Cu2ZnGeSe4 [Pmn21] by LDA -> theoretical band-gap energy 0.00 eV; vs experiment: Cu2ZnGeSe4 (I-4): band gap = 1.38 eV (powder, diffuse reflectance)
Nb4CoPt3Si4 [Pm] by PBEsol -> theoretical band-gap energy 0.00 eV
Ta3Mo5 [Imm2], +2% biaxial strain in the (100) plane, other dimensions held by r2SCAN -> theoretical band-gap energy 0.00 eV
SrBaZr2O6 [P4/mmm] by r2SCAN -> theoretical band-gap energy 3.79 eV